| crystal | space group | system | method | remark | calculated minimum direct band gap [eV] | measured |
|---|---|---|---|---|---|---|
| GaInSc3N5 | I4mm | uniaxial strain ∥ [001]: +0.5% | PBE | - | 0.516 | - |
| ZnPbMgS3 | Imm2 | under 6 GPa pressure | rev-vdW-DF2 | - | 1.557 | - |
| SnHfS4 | P-3m1 | under 0.5 GPa pressure | GW (G₀W₀@LDA) | - | 2.505 | - |
| SnTiSr2O6 | P4/mmm | under 2 GPa pressure | PBE+U | - | 2.900 | - |
| Al2Ga3N5 | I-4m2 | - | PBE0 | - | 4.282 | Al0.4Ga0.6N (alloy, wurtzite, P63mc): band gap = 4.22 eV (film, 295 K, optical transmission) |
| Cd5Se2Te3 | Cm | - | r2SCAN0 | - | 2.134 | - |
| InB3P2Sb2 | R3m | - | HSEsol | doubtful: the step to a band edge, which was taken from another method's bands, may not hold here | 0.722 | - |
| Al3GaN4 | P3m1 | (0001) biaxial strain, ε = -0.5% | HSE06@PBE | - | 4.736 | Al0.75Ga0.25N (alloy, wurtzite, P63mc): band gap = 5.25 eV (film, 300 K, deep-UV photoluminescence) |